Formula & Symmetry & Case & Method & Remark & Result & measured \\
\hline
RbB3O5 & P212121 & nonmagnetic calculation & r2SCAN+rVV10 & - & atomic volume 12.0 Å³ per atom & RbB3O5 (P212121): volume = 12.39 Å³/atom (diffraction) \\
Zr2IBr3 & Pm & - & r2SCAN+rVV10 & - & density ρ 5.51 g/cc; cohesive energy (E_coh) 4.35 eV/atom & - \\
Cs2CuTaS4 & Fddd & - & HSEsol & - & calculated minimum direct band gap 3.69 eV; calculated band gap in the presence of spin-orbit coupling 3.31 eV; density ρ 4.38 g/cc; energy relative to the most stable decomposition products -19 meV per atom & - \\
ThUCP & P4/nmm & - & r2SCAN meta-GGA & - & calculated energy band gap 0.00 eV & - \\
Ba5N2F4 & P3m1 & - & HSE06 hybrid DFT & - & formation energy per atom -2.34 eV/atom & - \\
SrBiO2Br & P21/m & - & vdW-DF3-opt2 & - & magnetization M 0.00 μB/atom & - \\
defect chalcopyrite HgGa2Se4 & - & - & HSEsol & - & calculated minimum direct band gap 1.85 eV; density ρ 6.18 g/cc & smallest direct gap = 1.95 eV (thiogallate, 300 K, optical), density = 6.18 g/cm³ (defect chalcopyrite) \\
TiOF & Pmmn & - & r2SCAN meta-GGA & - & atomic volume 11.5 Å³ per atom & - \\
HfGeF8 & C2/c & - & r2SCAN+rVV10 & - & shear modulus μ 45.7 GPa; Young's modulus of elasticity 116 GPa & - \\
Tl3Cu8S7 & Pmm2 & - & r2SCAN meta-GGA & the magnetic order is undecided & magnetization M 0.02 μB/atom & - \\
Cs2Mo6Te3S3 & P-62m & - & r2SCAN+rVV10 & - & formation energy per atom -0.80 eV/atom & - \\
ZrTiTe4 & C2/m & - & HSE06 hybrid DFT & - & calculated energy band gap 0.00 eV & - \\